Simulation summary

At the PBEsol level, AlH3 (R-3c) shows a volume of 8.0 Å3/atom. When AlH3 (Pnnm) is measured, the volume is 9.52 Å³/atom (293 K, diffraction). According to PET-OMAD-S+D3(BJ) (machine-learned potential), TeSeO6 (R-3) (-1.2% uniaxial strain along [0001]) has a volume of 10.6 Å3/atom.